Simulation summary

Ta3NbV2C6 (P3m1) / HSE / ΔEf: -0.64 eV atom⁻¹
RbLiCl2 (P4/nmm) / PET-OMat-S (machine-learned potential) / average volume per atom: 27.1 Å^3/atom
Cu2O (Pn-3m), (110)-plane biaxial strain: +1% / rigid-ion Morse (force field) / average volume per atom: 13.0 Å^3/atom; vs experimental value: unstrained Cu2O (Pn-3m): volume 12.96 Å³/atom (diffraction)
Pb7Sn3 (C2/m), using the In7Sn3 cell parameters / HSEsol / calculated band-gap energy: 0.00 eV